Calculated properties

Formula & Space group & Case & Theory & Remark & Result & experiment \\
\hline
ordered Hf$_{0.5}$Zr$_{0.5}$Ag & P4mm, No. 99 & - & WC & - & V/N 19.2 Å³ per atom & - \\
Cd$_{2}$PtAg & P4/mmm, No. 123 & - & SCAN+rVV10 & - & average DOS within approximately ±0.2 eV of the Fermi level 0.280 states/eV per atom & - \\
Mg$_{2}$NiAg$_{3}$ & R$\bar{3}$m, No. 166 & - & TM & - & heat of formation 0.04 eV atom⁻¹ & - \\
SrMoF6 & C2/m & +1.5% biaxial strain in the (100) plane & OFR2 & - & net magnetization 0.25 μB per atom & - \\
β-GaS & P63/mmc & - & PBE0 & - & calculated energy gap 3.08 eV & band gap 2.58 eV (2H beta layered hexagonal, 300 K, optical absorption) \\
Nb2Fe & P-3m1 & - & r²SCAN & doubtful: a missing or small moment may come from starting with too little spin, or none & volumetric mass density 8.758 g/cm3; average nearest-neighbor distance 2.647 Å; cell length a 4.418 Å; c 5.421 Å; mean bond length between the Fe site and its 8 nearest neighbours 2.701 Å & - \\
AgMn$_{2}$GaTe$_{4}$ & I$\bar{4}$2m, No. 121 & - & MS0 & - & V/N 30.5 Å³ per atom & - \\
Zr2SiGeO8 & I-4m2 & +1% biaxial strain in the (110) plane & rev-vdW-DF2 & - & calculated energy gap 4.65 eV & - \\